First-principles data

Formula & Symmetry & Case & Theory & Remark & Result & measured \\
\hline
rutile GeO$_{2}$ & - & at 10 GPa & r2SCAN+D3(BJ)-ATM & - & lowest zone-centre optic mode frequency (negative when imaginary) 145.6 cm⁻¹; ⟨ε$_{∞}$⟩ 3.875; orientationally averaged refractive index in the long-wavelength limit 1.969; n$_{e}$ − n$_{o}$ 0.081 & GeO2 (P42/mnm) at ambient pressure: electronic permittivity = 4.1 (in the basal plane); GeO2 (crystalline, 6-coordinated Ge, P42/mnm) at ambient pressure: refractive index = 2.016 (at 589 nm, mean over crystal directions if anisotropic); GeO2 (hexagonal, P3121) at ambient pressure: size of the birefringence = 0.04 \\
Tl$_{2}$SnCl$_{6}$ & Fm$\bar{3}$m & -1.2% biaxial strain in the (001) plane & DFT-LDA & - & strain energy per atom 1.152 meV per atom; average in-plane stress (σ$_{xx}$ + σ$_{yy}$)/2 (tensile > 0) -0.661 GPa & - \\
Cu$_{2}$AgAl$_{2}$ & R$\bar{3}$m & - & PET-OMat-S (machine-learned potential) & - & elastic constant C$_{44}$ 41.18 GPa; Hill-averaged Poisson ratio 0.347; polycrystalline longitudinal sound velocity 4.940 km s⁻¹; aggregate shear-wave velocity V$_{S}$ 2.390 km s⁻¹; elastic-constant Debye temperature T$_{D}$ 327.6 K & - \\
MgZn$_{6}$O$_{7}$ & R3m & - & PBEsol+D3(BJ) & doubtful: it includes the strain energy of another functional's geometry & formation energy per atom -1.7 eV atom⁻¹ & - \\
TaNbSSe3 & P3m1 & -1.5% biaxial strain in the (0001) plane & PBE+D3(BJ) & doubtful & mean density of states in a window of roughly ±0.4 eV centred on E$_{F}$ 0.670 states/eV per atom & - \\
PbZrO$_{3}$ & P4mm & -1% biaxial strain in the (001) plane & PW91 & - & reciprocal of the direction-averaged inverse hole effective mass 0.562 m_0 & - \\
NbN & Fm$\bar{3}$m & - & LAK & doubtful & ⟨v$_{F}$⟩ 8.217 10⁵ m/s & - \\
zinc-blende SiGe & F$\bar{4}$3m & - & DFT (PBEsol) & - & unit-cell edge length a 5.538 Å; ρ 3.938 g cm⁻³; mean distance to the closest neighbouring atom 2.398 Å; min. Ge–1NN distance 2.398 Å; longest Ge–X distance (X = first-shell neighbor) 2.398 Å & - \\
HfCl4 & P2/c & +2.25% shear strain between [010] and [001] & PBE+D3(BJ) & - & mean distance to the closest neighbouring atom 2.384 Å; min. Cl–1NN distance 2.317 Å; longest Cl–X distance (X = first-shell neighbor) 2.654 Å & - \\
BaPbZr$_{2}$O$_{6}$ & Amm2 & -2.4% biaxial strain in the (001) plane & DFT (PBEsol) & - & strain energy per atom 14.79 meV per atom; average in-plane stress (σ$_{xx}$ + σ$_{yy}$)/2 (tensile > 0) -6.435 GPa & - \\
TaV$_{2}$MoO$_{6}$ & R3 & +1% uniaxial strain along [0001] & DFT (PBE) & - & unit-cell edge length a 4.875 Å; c-axis lattice parameter 15.50 Å; ρ 7.416 g cm⁻³; mean distance to the closest neighbouring atom 2.007 Å; min. Ta–1NN distance 2.074 Å; longest Ta–X distance (X = first-shell neighbor) 2.151 Å & - \\
WS$_{2}$ & - & freestanding sheet, +0.75% biaxial strain in its plane & revPBE & - & lowest zone-centre optic mode frequency (negative when imaginary) 279.2 cm⁻¹ & - \\
Hf$_{2}$GeSiO$_{8}$ & I$\bar{4}$ & +1.5% biaxial strain in the (110) plane & MACE-MPA-0 (machine-learned potential) & - & strain energy per atom 5.125 meV per atom; average in-plane stress (σ$_{xx}$ + σ$_{yy}$)/2 (tensile > 0) 5.220 GPa & - \\
TiCo$_{2}$Al & P4/mmm & - & SevenNet-0 (machine-learned potential) & without LO-TO splitting & highest-frequency Γ mode without LO–TO splitting 322 cm⁻¹ & - \\
TiMoCo2Si2 & P21/m & - & DFT (PBE) & - & V/N 13 Å³/atom & - \\
WMoS$_{3}$Se & - & freestanding sheet & hybrid DFT (HSE06) & - & theoretical smallest direct gap 2.154 eV & - \\
FeGaO2Br2 & - & sheet, on the lattice of FeGaO2Cl2 & hybrid DFT (HSE06) & doubtful & ionization potential (IP) 7.3 eV & - \\
TiRuO$_{3}$ & R3c & - & LAK & doubtful: it includes the strain energy of another functional's geometry & formation energy per atom -2.4 eV atom⁻¹ & - \\
SiO$_{2}$ & P6$_{4}$22 & -0.8% biaxial strain in the (0001) plane & PET-MAD-S 1.6 (machine-learned potential) & - & strain energy per atom 0.777 meV per atom; average in-plane stress (σ$_{xx}$ + σ$_{yy}$)/2 (tensile > 0) -1.137 GPa & - \\
LiMg6GaO8 & P4/mmm & +2% uniaxial strain along [110] & DFT (PBE) & - & unit-cell edge length a 4.275 Å; c-axis lattice parameter 8.432 Å; ρ 3.777 g cm⁻³; mean distance to the closest neighbouring atom 2.039 Å; min. O–1NN distance 1.916 Å; longest O–X distance (X = first-shell neighbor) 2.300 Å & - \\
In$_{2}$AlN$_{3}$ & P$\bar{3}$m1 & -1.2% uniaxial strain along [11-20] & MACE-MPA-0 (machine-learned potential) & - & V/N 11 Å³/atom & - \\
K5AgS3 & P-62m & - & HSE06@PBE & - & theoretical energy band gap 2.1 eV & - \\
Heusler TiFe$_{2}$Sn & - & +1% biaxial strain in the (001) plane & DFT (PBEsol) & doubtful & mean density of states in a window of roughly ±0.2 eV centred on E$_{F}$ 0.151 states/eV per atom & - \\
GeSi$_{2}$O$_{6}$ & C2 & +0.5% biaxial strain in the (010) plane & HSE06@PBE & - & theoretical energy band gap 6.3 eV & - \\
cubic AlF$_{3}$ & - & started as R32 & DFT (PBE) & - & V/N 12 Å³/atom & AlF3 (R-3c): volume = 10.92 Å³/atom (diffraction) \\
Pb2SeTe & R-3m & -1% biaxial strain in the (0001) plane & DFT (PBEsol) & - & strain energy per atom 1.302 meV per atom; average in-plane stress (σ$_{xx}$ + σ$_{yy}$)/2 (tensile > 0) -0.689 GPa & - \\
InAl$_{3}$Sb$_{4}$ & Pmm2 & -2.25% biaxial strain in the (100) plane, other dimensions held & PBE+D3(BJ) & - & theoretical energy band gap 0.9 eV & - \\
CdZnTe$_{2}$ & P$\bar{4}$m2 & +1.6% uniaxial strain along [001] & DFT (PBE) & - & average strain perpendicular to the loading direction -0.587 % & - \\
Ba$_{3}$Al$_{2}$Si$_{2}$ & Immm & +1% biaxial strain in the (010) plane & PBE+D3 & - & V/N 31 Å³/atom & unstrained Ba3Al2Si2 (Immm): volume = 29.86 Å³/atom (diffraction) \\
HfTiB$_{2}$ & Pmc2$_{1}$ & -1.5% biaxial strain in the (001) plane & LAK & - & mean density of states in a window of roughly ±0.2 eV centred on E$_{F}$ 0.404 states/eV per atom & - \\
PbGe$_{4}$Se$_{3}$Te$_{2}$ & R3m & +1.2% biaxial strain in the (0001) plane & DFT (PBEsol) & - & reciprocal of the direction-averaged inverse hole effective mass 0.124 m_0; strain energy per atom 1.957 meV per atom; average in-plane stress (σ$_{xx}$ + σ$_{yy}$)/2 (tensile > 0) 1.100 GPa & - \\
Pb2BiNbO6 & P4/mmm & - & DFT (PBE) & - & ρ 8.642 g cm⁻³; mean distance to the closest neighbouring atom 2.251 Å; unit-cell edge length a 4.280 Å; c-axis lattice parameter 8.520 Å; average Pb-site bond length (12 nearest neighbors) 3.024 Å & - \\